Simulation summary

According to DFT (PBE), B<sub>3</sub>N<sub>2</sub>P (Imm2) (+1.5% shear deformation between [001] and [100]) has an average nearest-neighbor distance of 1.647 Å, a d<sub>min</sub>(B–first shell) of 1.600 Å and a d<sub>max</sub> from B to its first coordination shell of 1.685 Å.

According to DFT-LDA, RuNiCu2 (Cm) (+2% biaxial strain in the (100) plane) has a calculated band gap E<sub>g</sub> of 0.0 eV.

At the PET-OMat-S+D3(BJ) (machine-learned potential) level, ordered InSe<sub>0.625</sub>S<sub>0.375</sub> (P3m1) shows a V/N of 28 Å3/atom.

At the DFT (r2SCAN) level, ordered InP<sub>0.5</sub>Sb<sub>0.5</sub> (R3m) (at p = 2 GPa) (remark: doubtful) shows a density of states N(E) averaged over approximately E<sub>F</sub> ± 0.2 eV of 0.018 states/eV per atom.

At the DFT (r2SCAN) level, GaSc<sub>2</sub>YN<sub>4</sub> (I4/mmm) shows a formation energy per atom of -1.5 eV per atom.

At the PBE+rVV10L level, ZrAl<sub>2</sub>PbO<sub>6</sub> (Imm2) (-1.5% isotropic strain within the (010) plane) shows a calculated band gap E<sub>g</sub> of 2.3 eV.

According to PBE+D3(BJ), Mo<sub>2</sub>WTiSe<sub>6</sub>Te<sub>2</sub> (Cm) (-1% isotropic strain within the (100) plane) has a d<sub>max</sub> from W to its first coordination shell of 2.745 Å and a perpendicular strain ε<sub>⊥</sub> along the (100) normal of 0.471 %.

According to MACE-MPA-0 (machine-learned potential), Ir<sub>3</sub>La<sub>7</sub> (P6<sub>3</sub>mc) has a formation energy per atom of -0.6 eV per atom.

According to rev-vdW-DF2, NiBN<sub>2</sub> (P-6m2) (using the FeBN<sub>2</sub> cell parameters) has a density of states N(E) averaged over approximately E<sub>F</sub> ± 0.2 eV of 0.431 states/eV per atom and a largest atomic spin magnetic moment of 0.000 Bohr magnetons.

According to PET-MAD-S 1.6 (machine-learned potential), Ta5NbN6 (Cm) has a bulk modulus B<sub>0</sub> of 273 GPa.

According to PET-OMat-S (machine-learned potential), GeBiSbTe4 (I-4m2, no. 119) (remark: without LO-TO splitting) has a maximum zone-center phonon frequency (no LO-TO splitting) of 108 cm-1.

At the DFT (PBEsol) level, half-Heusler BiPtDy (+3.6% isotropic strain within the (001) plane) shows a density of states N(E) averaged over approximately E<sub>F</sub> ± 0.2 eV of 2.881 states/eV per atom, a mean Fermi velocity ⟨v<sub>F</sub>⟩ of 0.534 10⁵ m/s, a near-E<sub>F</sub> spin polarization of -92.68 %, a largest atomic spin magnetic moment of 4.680 Bohr magnetons, a strain energy E<sub>s</sub> of 22.48 meV/atom and a ⟨σ<sub>∥</sub>⟩ (tension positive) of 4.938 GPa.

At the DFT (r2SCAN) level, Ru<sub>5</sub>W<sub>2</sub>Ta<sub>3</sub> (P2/m) (-1% isotropic strain within the (001) plane) shows a density of states N(E) averaged over approximately E<sub>F</sub> ± 0.2 eV of 0.598 states/eV per atom.

According to DFT (PBEsol), HfZrN2 (C2) has a V/N of 12 Å3/atom.

At the HSE03 level, TiSnPb<sub>2</sub>S<sub>6</sub> (Pm) shows a calculated band gap E<sub>g</sub> of 0.0 eV.

According to PBE+U, cubic TiPbO<sub>3</sub> (Pm-3m) has a calculated E<sub>g</sub> (direct) of 1.982 eV.

At the PBE+D3(BJ) level, ordered SnS<sub>0.5</sub>Se<sub>1.5</sub> (P-3m1) shows a V/N of 25 Å3/atom.

According to DFT (PBE), Nb<sub>2</sub>Zr<sub>3</sub>HfN<sub>6</sub> (P3m1) has a density of states N(E) averaged over approximately E<sub>F</sub> ± 0.4 eV of 0.371 states/eV per atom.

At the rev-vdW-DF2 level, Sn<sub>3</sub>Cd<sub>2</sub>MgO<sub>6</sub> (P4mm) shows a formation energy per atom of -1.3 eV per atom.

According to DFT (PBEsol), monoclinic WO<sub>3</sub> (P2<sub>1</sub>/c) (uniaxial strain ∥ [010]: +2%) has a lattice parameter along the a axis of 7.622 Å, a b-axis lattice constant of 7.648 Å, a unit cell dimension c of 7.657 Å, a calculated density of 6.900 g cm⁻³, an average nearest-neighbor distance of 1.811 Å and a d<sub>min</sub>(W–first shell) of 1.806 Å. Experiment gives WO3 (monoclinic, P21/c) a = 7.297, b = 7.528, c = 7.68 Å (powder, P21/n setting, XRD Rietveld refinement, on the paper's own axes). Experiment gives unstrained WO3 (P21/c) a density of 7.16 g/cm³ (crystalline, approximate).

At the DFT (PBEsol) level, In<sub>3</sub>AlSc<sub>2</sub>N<sub>6</sub> (P1) shows a V/N of 14 Å3/atom.

At the Stillinger-Weber (force field) level, HgCd<sub>3</sub>S<sub>3</sub>Se (Pm) shows a V/N of 26 Å3/atom.

At the CHGNet 0.3.0 (machine-learned potential) level, RuWO5 (Amm2) shows a lowest optical phonon frequency at Γ (imaginary shown as negative) of 68.52 cm-1.

According to GW (G0W0@PBE), MgTe (P63mc) (+3% uniaxial strain along [11-20]) has a calculated E<sub>g</sub> (direct) of 3.566 eV. Experimentally, unstrained MgTe (F-43m) has a band gap of 3.5 eV (quoted in the Experimental column of Table 1).